Simulation summary

Compound, Space group, Method, V/N [Å^3/atom], experiment
NbLiO2, R3m, HSE06, 9.5, NbLiO2 (P63/mmc): volume = 9.66 Å³/atom (diffraction)
MgSrC4, C2/m, PET-OMat-S (machine-learned potential), 15.6, -
Ga4SnSb2S, Fmm2, MACE-MPA-0+D3(BJ) (machine-learned potential), 26.7, -
CuScSeS, Cm, r2SCAN+D3(BJ)-ATM, 19.1, -